[HSE06] Cs2Cu2TiSe4 in P42/mcm, -3% biaxial strain in the (001) plane: theoretical band gap E_g = 2.0 eV
[HSE06@PBE] Sr₂HfSnO₆ in #12, biaxially strained by +2% in the (001) plane: theoretical band gap E_g = 5.3 eV
[HSE06@PBE] LaY3O6 in R3, -1% biaxial strain in the (0001) plane: theoretical band gap E_g = 6.0 eV
[GW (G0W0@PBE)] cubic perovskite KNbO₃, under uniaxial strain of +2.4% in the [111] direction: theoretical band gap E_g = 2.3 eV
[RPBE] Sr₂ZrRuO₆ in #123: theoretical band gap E_g = 0.0 eV
[B3PW91] AsI₃ in #148, under 1 GPa: theoretical band gap E_g = 3.1 eV; vs expt.: AsI3 (R-3) at ambient pressure: band gap = 2.31 eV (90 K, indirect, optical absorption)
[GW (G0W0@LDA)] InAl₂Sb₃ in #156, under 4.5 GPa: theoretical band gap E_g = 1.1 eV
[LDA] InGaScAlO₆ in #8, uniaxial ε_[010] = +3%, ε_⊥ = 0: theoretical band gap E_g = 2.3 eV
[HSEsol] LaSb₅O₁₂ in #166: theoretical band gap E_g = 4.4 eV
[PBEsol] TaNb₆N₇ in #148, under 3 GPa: theoretical band gap E_g = 0.0 eV
[GLLB-SC] CdZnTe2 in R3m, +1% uniaxial strain along [11-20]: theoretical band gap E_g = 1.2 eV
[PBE] YSc₂GaN₄ in #8, under 4 GPa: theoretical band gap E_g = 0.6 eV
[PBEsol] HfSiGeO₆ in #3: theoretical band gap E_g = 4.3 eV
[r2SCAN] Sn₂Ga₂S₅ in #164: theoretical band gap E_g = 0.0 eV; vs expt.: Sn2Ga2S5 (orthorhombic): band gap = 2.14 eV
[HSE06] B1 AlN: theoretical band gap E_g = 5.9 eV; vs expt.: AlN (P63mc): band gap = 6.1 eV
[PBE] YAlO₃ in #74, biaxially strained by +2% in the (001) plane: theoretical band gap E_g = 4.5 eV
[HSE06@PBE] Mg₂ZnO₃ in #164, -2.4% (0001) biaxial strain, out-of-plane dimension fixed: theoretical band gap E_g = 5.3 eV
[PBEsol] ScYAl₂O₆ in #225: theoretical band gap E_g = 1.7 eV
[HSE06] GeBi₂S₄, freestanding sheet: theoretical band gap E_g = 0.4 eV
[HSE06@PBE] BN in P-6m2, at 1 GPa: theoretical band gap E_g = 5.6 eV; vs expt.: BN (P-6m2) at ambient pressure: optical gap = 6.04 eV (deep-UV cryogenic micro-photoluminescence of the exciton)
[MS2] SnGe₂SiO₈ in #12: theoretical band gap E_g = 2.2 eV
[HSEsol] Li2BiSbO6 in P4/m, at 12 GPa: theoretical band gap E_g = 1.4 eV
[PBEsol] Ti₄W₃IrSi₈ in #6, under uniaxial strain of +1% in the [010] direction: theoretical band gap E_g = 0.0 eV
[PBEsol] ZrO2 in I41/amd, on the lattice of NbO2: theoretical band gap E_g = 2.9 eV; vs expt.: unstrained ZrO2 (phase not stated): band gap = 5.8 eV
[HSE06@PBE] Ga2TeSe, sheet, +2% uniaxial strain along a shortest lattice vector: theoretical band gap E_g = 1.7 eV
[AM05] pyrite PdSe₂, under 3 GPa: theoretical band gap E_g = 0.0 eV; vs expt.: PdSe2 (orthorhombic, Pbca): band gap = 0.4 eV (polycrystal, thermal gap, p-type)
[WC] ordered Ge₀.₁₂₅Si₀.₈₇₅ in #38, under uniaxial strain of -0.5% in the [001] direction: theoretical band gap E_g = 0.5 eV
[WC] PaIr₃ in #221: theoretical band gap E_g = 0.0 eV
[HSE06@PBE] Si2GeN4 in P21/m, -2% uniaxial strain along [010]: theoretical band gap E_g = 5.3 eV
[MS2] MoSeTe in P-6m2: theoretical band gap E_g = 0.5 eV
[PBE] ordered Sn₀.₂₅Si₀.₇₅ in #51, under uniaxial strain of +1.5% in the [010] direction: theoretical band gap E_g = 0.0 eV
[GW (G0W0@PBE)] w-BAs, +2% (0001) biaxial strain, out-of-plane dimension fixed: theoretical band gap E_g = 1.7 eV; vs expt.: unstrained BAs (F-43m): band gap = 1.8 eV (approximate value)